Computed values

| Formula | Symmetry | System | Functional | Remark | Result | experimental value |
|---|---|---|---|---|---|---|
| PtRh2Ru | I-4m2 | - | GGA-PBEsol | - | elastic constant C13 221.1 GPa; elastic constant C33 481.1 GPa; elastic constant C44 219.6 GPa; Poisson's ratio (Hill average) 0.257; longitudinal speed of sound in a polycrystal 6.023 km/s; transverse speed of sound in a polycrystal 3.446 km/s | - |
| GeSe2 | P3121 | - | r²SCAN | - | formation energy -0.22 eV per atom | GeSe2 (phase not stated): formation enthalpy = -93.2 kJ/mol (298.15 K) |
| Hf3P4 | I-43d | - | GGA-PBEsol | - | Poisson's ratio (Hill average) 0.253; longitudinal speed of sound in a polycrystal 5.291 km/s; transverse speed of sound in a polycrystal 3.042 km/s; elastic Debye temperature 394.5 K | - |
| NaIO3 (sodium iodate) | R3m | - | r²SCAN | - | volume 17.8 Å³ per atom | NaIO3 (Pna21): volume = 14.94 Å³/atom (diffraction) |
| Ag2ZnSiSe2S2 | Pc | - | GGA-PBEsol | - | shear modulus (Hill average) 20.06 GPa; Young's modulus (Hill average) 54.58 GPa; highest zone-centre vibration of the computed cell 489.3 cm⁻¹; energy of mixing from Ag2ZnSiS4 and Ag2ZnSiSe4 in the Pmn21 structure 1.661 meV/atom; Poisson's ratio (Hill average) 0.361; longitudinal speed of sound in a polycrystal 4.260 km/s | - |
| AlInN2 | R-3m | at 3 GPa | r2SCAN0 | - | computed band gap 4.33 eV | Al0.5In0.5N (alloy, wurtzite, P63mc): optical gap = 2.56 eV (film, sputtered on sapphire, degenerate n-type 10^20-10^21 cm-3, Burstein-Moss shifted) |
| Sn2CdPbSe4 | Pmmm | - | optB88-vdW | - | volume 27.2 Å³ per atom | - |
| GaPd | Pnma | - | GGA-PBEsol | - | density 9.793 g/cm³; mean distance to the nearest neighbour 2.551 Å; lattice constant a 5.362 Å; lattice constant b 4.212 Å; lattice constant c 5.290 Å; mean distance from the Ga site to its 6 nearest neighbours 2.609 Å | - |
| full-Heusler AuBa2Sb | - | - | GGA-PBEsol | without LO-TO splitting | highest zone-center phonon frequency 103 cm⁻¹ | - |
| ZrTiNi4Si4 | Cmmm | - | AM05 | - | density of states within about 0.4 eV of the Fermi level 0.652 states/eV per atom; energy of mixing from ZrNi2Si2 and TiNi2Si2 in the I4/mmm structure 9.657 meV/atom | - |
| TiYSb | P4/nmm | - | PET-MAD-S 1.6 (machine-learned potential) | - | lowest optical phonon at the zone centre (negative if imaginary) 86.36 cm⁻¹ | - |
| Ni2PtSi | I4/mcm | - | GGA-PBEsol | - | bulk modulus 238 GPa | - |
| Al4CO4 (aluminum tetraoxycarbide) | Cmc21 | under uniaxial strain of +2.25% in the [001] direction, other dimensions fixed | DD-RSH-CAM | - | computed band gap 6.50 eV | - |
| NbS2 | R-3m | - | r2SCAN+D3(BJ) | without LO-TO splitting | highest zone-center phonon frequency 402 cm⁻¹ | NbS2 (3-layer polytype, R3m): highest zone-centre phonon = 450 cm⁻¹ (Raman spectroscopy) |
| SnAuSb2 | Cmmm | at 1 GPa | rev-vdW-DF2 | - | lowest optical phonon at the zone centre (negative if imaginary) 44.03 cm⁻¹ | - |
| GaRhNbLi | F-43m | - | GGA-PBEsol | - | computed band gap 0.40 eV | - |